BaPtSn [P-6m2, #187]; PBE; cell volume per atom 30.4 Å³ per atom
Si3C [P3m1, #156], +1.6% biaxial strain in the (0001) plane; SevenNet-0 (machine-learned potential) (remark: doubtful: it relaxed to a cell whose proportions differ from the given one's by over 8%); cell volume per atom 14.5 Å³ per atom
Mo4Te3S5 [Cm]; PET-OMat-S+D3(BJ) (machine-learned potential); cell volume per atom 19.9 Å³ per atom
γ′-Cu3Al; PBEsol; cell volume per atom 11.9 Å³ per atom
TbSmNi17 [R3m, #160]; PBE; cell volume per atom 12.6 Å³ per atom
InAl4Sb5 [R3m, #160], at 2 GPa; r²SCAN+rVV10; cell volume per atom 29.3 Å³ per atom
Pb2ZrTiO6 [I4mm]; PET-OMat-S (machine-learned potential); cell volume per atom 14.1 Å³ per atom
ZrMoC2 [P4/mmm, #123], +0.75% uniaxial strain along [001]; PBEsol; cell volume per atom 11.4 Å³ per atom
orthorhombic La2TiO5, -2% biaxial strain in the (001) plane; PBEsol; cell volume per atom 15.0 Å³ per atom [experiment: unstrained La2TiO5 (Pnma): volume 15.46 Å³/atom (293 K, diffraction)]
MnZn2S3 [I-4m2]; MACE-MPA-0 (machine-learned potential); cell volume per atom 20.7 Å³ per atom
In2GaP2Sb [Imm2, #44]; SCAN; cell volume per atom 26.4 Å³ per atom
CuInSe2 (copper indium selenide) [Pmn21, #31], -1% biaxial strain in the (010) plane; PBE; cell volume per atom 25.3 Å³ per atom [experiment: unstrained CuInSe2 (I-42d): volume 24.30 Å³/atom (293 K, diffraction)]
Ge3HfSn2S9 [Cmmm, #65]; PBEsol; cell volume per atom 24.8 Å³ per atom
InGa3N4 [Cm], +3% biaxial strain in the (100) plane; PBEsol; cell volume per atom 12.9 Å³ per atom
BaZnF2Cl2 [R-3m, #166]; PBE; cell volume per atom 25.1 Å³ per atom
PdNiSi2 [Pmc21, #26], -1.6% uniaxial strain along [100]; PBEsol; cell volume per atom 13.1 Å³ per atom